Simulation summary

Co<sub>5</sub>Nb<sub>3</sub>Ti<sub>2</sub> in No. 123 by RPA@r2SCAN -> heat of formation -0.15 eV per atom
ZrSe<sub>3</sub> in No. 63 by HSE06+D3(BJ) -> calculated electronic band gap 1.02 eV [experimental value: ZrSe3 (ZrSe3 type, P21/m): optical gap = 1.2 eV (optical absorption)]
CuAlTe2 in P42/m by HLE17 -> directional harmonic mean hole mass ⟨1/m<sub>h</sub>*⟩⁻¹ 0.975 m_e
C<sub>28</sub>H<sub>14</sub>Br<sub>2</sub>N<sub>4</sub> in No. 2 by M06-SX -> calculated minimum direct band gap 0.481 eV
MoCs<sub>3</sub>O<sub>3</sub>H<sub>3</sub> in No. 146, -1% strain applied along the [1-100] axis by MACE-MPA-0 (machine-learned potential) -> strain energy 0.236 meV atom⁻¹, σ<sub>uniaxial</sub> (tensile > 0) -0.351 GPa
ZrSrTeO<sub>6</sub> in No. 149, pressurized to 3 GPa by MACE-MPA-0 (machine-learned potential) -> average volume per atom 15.0 A^3/atom
C<sub>6</sub>H<sub>4</sub>N<sub>2</sub>O<sub>4</sub> in No. 14 by HSE06+D3(BJ) -> photon energy at which the absorption coefficient reaches 10 μm⁻¹ 3.430 eV, reflectivity at 589 nm 11.42 %, 589 nm refractive index 2.021, optical constant k at λ = 589 nm 0.000, 193 nm refractive index 1.212, optical constant k at λ = 193 nm 0.784
MnLiK<sub>2</sub>H<sub>6</sub> in No. 164 by PET-OMat-S (machine-learned potential) -> average volume per atom 13.9 A^3/atom
C22H14N2 in P21/c, at 1 GPa by r2SCAN+D3(BJ) (remark: without LO-TO splitting) -> highest-frequency Γ mode without LO–TO splitting 3564 1/cm
CrCsTeO<sub>6</sub> in No. 149, pressurized to 5 GPa by mTASK -> calculated electronic band gap 0.87 eV
Pt<sub>2</sub>Si in No. 189, +1.5% [1-100]/[11-20] shear strain by r2SCAN -> average DOS within approximately ±0.2 eV of the Fermi level 0.198 states/eV per atom, strain energy 0.074 meV atom⁻¹, shear stress 0.118 GPa
ZnAg<sub>2</sub>Sm in No. 166 by MACE-MPA-0 (machine-learned potential) (remark: doubtful: it relaxed to a cell whose proportions differ from the given one's by over 8%) -> average volume per atom 21.6 A^3/atom
Sc4InGaC2 in R-3m by PET-MAD-S 1.6 (machine-learned potential) (remark: without LO-TO splitting) -> highest-frequency Γ mode without LO–TO splitting 528 1/cm
SnCdPbS<sub>3</sub> in No. 156 by PET-OMAD-S (machine-learned potential) -> bulk modulus B<sub>0</sub> 63 GPa
MnCr<sub>3</sub>Se<sub>8</sub> in No. 166 by rev-vdW-DF2 -> a-axis length 6.923 angstrom, c 17.80 angstrom, volumetric mass density 5.682 g/cm^3, average nearest-neighbor distance 2.471 angstrom, shortest Se–neighbor distance in the first coordination shell 2.467 angstrom, maximum first-shell Se–neighbour separation r<sub>max</sub> 2.482 angstrom
NbLaCa<sub>2</sub>O<sub>6</sub> in No. 12 by HSE06 -> volumetric mass density 4.762 g/cm^3, average nearest-neighbor distance 2.097 angstrom, a-axis length 9.943 angstrom, lattice parameter b 5.895 angstrom, c 5.786 angstrom, lattice parameter β (conventional cell) 123.0 °
PdFe<sub>2</sub> in No. 164 by HSE06 -> net magnetization 2.27 μB per atom
C<sub>4</sub>H<sub>8</sub>N<sub>2</sub>S<sub>2</sub> in No. 15 by rev-vdW-DF2 -> average volume per atom 9.4 A^3/atom [experimental value: volume = 9.57 Å³/atom (273 K, diffraction)]
α-quartz SiO2 in P3221, +2.4% shear strain between [11-20] and [0001] by r2SCAN -> photon energy at which the absorption coefficient reaches 10 μm⁻¹ 8.420 eV, reflectivity at 589 nm 4.537 %, 589 nm refractive index 1.541, optical constant k at λ = 589 nm 0.000, 193 nm refractive index 1.670, optical constant k at λ = 193 nm 0.000 [experimental value: unstrained SiO2 (quartz, P3121): refractive index = 1.553 (at 589.3 nm, 293 K)]
C<sub>7</sub>H<sub>8</sub>S in No. 4, +2.4% biaxial strain parallel to (010) by rVV10 -> average volume per atom 10.3 A^3/atom
Al<sub>4</sub>Pt<sub>2</sub>Cr in No. 166 by HSE06 -> calculated electronic band gap 0.00 eV
RuMn<sub>4</sub>Zr<sub>5</sub> in No. 123, at the lattice parameters of Nb<sub>5</sub>Mn<sub>4</sub>Ru by LDA (remark: doubtful) -> net magnetization 0.00 μB per atom
MgSbSe<sub>2</sub>I in No. 12 by DD-r2SCANH -> calculated electronic band gap 2.07 eV
NaSbO<sub>3</sub> in No. 63, [010] axis strained by +2%, remaining dimensions unchanged by LAK -> electron effective mass 0.42 m_e
PbSnIn<sub>2</sub>Ag<sub>8</sub>Sb<sub>4</sub> in No. 65 by PBEsol (remark: without LO-TO splitting) -> highest-frequency Γ mode without LO–TO splitting 146 1/cm
RuSi<sub>2</sub> in No. 71 by r2SCAN -> heat of formation -0.34 eV per atom [experimental value: RuSi2 (phase not stated): formation enthalpy = -16 kcal/mol (298 K)]
In<sub>2</sub>NiIr<sub>2</sub>Zr<sub>3</sub>Mg in No. 38 by mBEEF -> average DOS within approximately ±0.2 eV of the Fermi level 0.597 states/eV per atom
In<sub>6</sub>PAs<sub>5</sub> in No. 146 by HSE06 -> average volume per atom 27.9 A^3/atom
K4NiO4 in C2/m, spins alternating (010) planes by r2SCAN -> volumetric mass density 2.939 g/cm^3, average nearest-neighbor distance 2.188 angstrom
CdLiLaAs<sub>2</sub> in No. 156, +1.5% biaxial strain parallel to (0001) by WC -> calculated minimum direct band gap 0.878 eV
PtPdRh<sub>6</sub> in No. 65 by HSE03 -> average volume per atom 13.9 A^3/atom
AuNa2AsS4 in Pmn21 by mBJ -> directional harmonic mean hole mass ⟨1/m<sub>h</sub>*⟩⁻¹ 1.415 m_e